DFT results

We ran EAM (force field) on AlAg in Pmma and found that its volume is 17 Å³/atom. Experiment gives AlAg (R-3m) a volume of 17.18 Å³/atom (diffraction).

When GaHg₂NaS₄ in I4̄2m, #121 (+0.75% isotropic strain within the (001) plane) is calculated with SOGGA, the hole mass (harmonic mean over directions) is 0.321 m_e, the energy relative to the unstrained cell is 0.298 meV/atom and the mean in-plane stress, positive in tension is 0.274 GPa.